DFT results

We ran LDA on Th3P4-type Th3As4 and found that its net spin moment is 0.00 μB per atom.

When the ordered Sn0.1Ge0.9(100) surface [I-4] is calculated with r2SCAN+rVV10 (remark: may be polar), the surface energy is 1.25 J m-2.

When HfCa2GeO6 [P21/c] is calculated with r²SCAN, the E_form is -3.08 eV/atom.

We ran r²SCAN on fergusonite NbLaO4 (remark: without LO-TO splitting) and found that its maximum zone-center phonon frequency (no LO-TO splitting) is 802 1/cm. Experiment gives it a highest zone-centre phonon of 803 cm⁻¹ (at room temperature, by Raman spectroscopy, on a polycrystal).

We ran r²SCAN on intermetallic V8CoAl [P4/mmm] and found that its mass density is 6.10 g/cm³, its energy relative to competing phases is 65 meV atom⁻¹, its atomisation energy per atom is 4.68 eV/atom and its total density of states (TDOS) at E_F is 0.77 per eV per atom.

When Zr3Ru12AlC4 (zirconium ruthenium aluminum carbide) [Cmmm] is calculated with r²SCAN, the shear modulus G is 165 GPa and the E is 413 GPa.

When MgMo3Se4 (magnesium molybdenum selenide) [P-1] is calculated with r²SCAN, the mass density is 6.23 g/cm³, the energy relative to competing phases is -2 meV atom⁻¹ and the atomisation energy per atom is 4.38 eV/atom.

We ran r2SCAN+rVV10 on the GaHgGeI(001) surface [Pmma] and found that its surface energy is 0.15 J m-2.

We ran r²SCAN on intermetallic ScNiGa2 [Cmcm] and found that its net spin moment is 0.00 μB per atom.

When Bi2Sn2Al2Nb3Ti9K [C2/m] is calculated with r²SCAN (remark: the magnetic order is undecided), the net spin moment is 0.00 μB per atom.

We ran r²SCAN on the neutral N vacancy in Be4PaN4 (beryllium protactinium nitride) [P4/nbm] and found that its ΔM_tot per vacancy is 1 μB.

When the (0001) surface of AgBiS2 (silver bismuth sulfide) [P-3m1] is calculated with r2SCAN+rVV10, the surface energy is 0.15 J m-2.